DFT results

| formula | symmetry | system | experiment | functional | remark | result |
|---|---|---|---|---|---|---|
| AgZn2GaS4 | I-42m | - | - | PBEsol | - | bulk modulus 76 GPa |
| WHfS2Se2 | R3m, rhombohedral | - | - | r²SCAN | doubtful: it includes the strain energy of another functional's geometry | formation energy -1.03 eV per atom |
| MgCdSi2Sb4 | I-4 | - | - | PBEsol | - | volume 29.8 Å³ per atom |
| CsLaS2 | R3m, rhombohedral | - | - | RS-DDH | - | calculated band gap 4.10 eV |
| NbPtS3Se | P3m1, trigonal | - | - | HSE06 | - | calculated band gap 0.00 eV |
| trinickel silicide (Ni3Si) | Pm-3m, cubic | - | - | OFR2 | - | density of states within about 0.2 eV of the Fermi level 0.559 states/eV per atom; mean Fermi velocity 1.525 10⁵ m/s |
| VIr5 | P4/mmm, tetragonal | - | - | r²SCAN | - | volume 14.0 Å³ per atom |
| La2Mn2O3Te2 | I4/mmm | - | - | PBEsol | without LO-TO splitting | highest zone-center phonon 426 cm⁻¹ |
| CaYPtGa | Amm2, orthorhombic | - | - | r²SCAN | - | formation energy -0.89 eV per atom |
| Ruddlesden-Popper Ba2ZrO4 | - | - | volume 17.16 Å³/atom (diffraction) | PET-OMat-S (machine-learned potential) | - | volume 17.4 Å³ per atom |
| NiAgPb4 | P4/mmm, tetragonal | - | - | PBEsol+DMFT | - | calculated band gap 0.00 eV |
| Ge3C | R-3m, rhombohedral | +2.4% (0001) biaxial strain | - | r²SCAN | - | strain normal to the (0001) plane -0.736 % |
| AgZn2InO4 | I-42m | -2% uniaxial strain along [110] | - | r2SCANh | - | calculated band gap 0.87 eV |
| Ba2CuAg3O4 | C2/m, monoclinic | - | - | MACE-MPA-0 (machine-learned potential) | - | formation energy -1.28 eV per atom |
| Hf4IrAu | P4/mmm, tetragonal | - | - | r²SCAN | - | lattice constant a 3.243 Å; lattice constant c 11.13 Å; density 15.64 g/cm³; mean distance to the nearest neighbour 2.896 Å; shortest distance from Au to its first shell of neighbours 2.959 Å; longest distance from Au to its first shell of neighbours 3.243 Å |
| CrMo4 | R-3m, rhombohedral | - | - | PET-OMat-S (machine-learned potential) | - | volume 15.0 Å³ per atom |
| BaMnSn | P4/nmm, tetragonal | - | - | r²SCAN | - | calculated band gap 0.00 eV |
| Rb2LiIrBr6 | P-3m1, trigonal | - | - | rev-vdW-DF2 | - | calculated smallest direct gap 1.496 eV |
| Ba2MgIn3 | Cm, monoclinic | +0.75% (001) biaxial strain | - | mBEEF | - | density of states within about 0.2 eV of the Fermi level 0.495 states/eV per atom |
| IrCu3 | Pm-3m | - | - | HSE06 | - | volume 12.4 Å³ per atom |
| Hg3SSe2 | I-4m2, tetragonal | - | - | PET-OMat-S (machine-learned potential) | without LO-TO splitting | highest zone-center phonon 210 cm⁻¹ |
| Pd2InF8 | C2/m, monoclinic | [010] axis strained by +1%, remaining dimensions unchanged | - | optB88-vdW | - | density of states within about 0.4 eV of the Fermi level 0.242 states/eV per atom |
| Cd3ZnO4 | P-43m, cubic | - | - | PBEsol | - | volume 14.9 Å³ per atom |
| L21 TiFe2Ga | - | - | - | PBEsol | - | magnetic moment 0.22 μB per atom |
| Cs2Na3LiAsP | Pm, monoclinic | - | - | HSE06 | - | formation energy -0.41 eV per atom |
| NaBeSb | P-6m2 | - | - | PBEsol | without LO-TO splitting | highest zone-center phonon 529 cm⁻¹ |
| CdHgS2 | P3m1, trigonal | +2.4% (0001) biaxial strain | - | PET-OMat-S (machine-learned potential) | - | mean lattice thermal conductivity at 300 K 2.107 W/(m K); lattice thermal conductivity across the c axis at 300 K 2.326 W/(m K); lattice thermal conductivity along the c axis at 300 K 1.669 W/(m K); mean lattice thermal conductivity at 300 K with a single isotope of each element 2.129 W/(m K) |
| InMoO4F | C2/m | - | - | r²SCAN | without LO-TO splitting | highest zone-center phonon 994 cm⁻¹ |
| Pd3CuAg2 | P-3m1 | - | - | SevenNet-0 (machine-learned potential) | - | formation energy -0.03 eV per atom |
| Al4NAs2P | P3m1, trigonal | - | - | HISS | - | calculated smallest direct gap 0.964 eV; hole mass (harmonic mean over directions) 0.358 m_e |
| SnCSi | Imm2, orthorhombic | +2.4% (001) biaxial strain | - | PBEsol | - | lowest optical phonon at the zone centre (negative if imaginary) 86.84 cm⁻¹ |
| CaCu2SiS2Se2 | Fmm2, orthorhombic | - | - | HSE06 | - | calculated smallest direct gap 2.759 eV |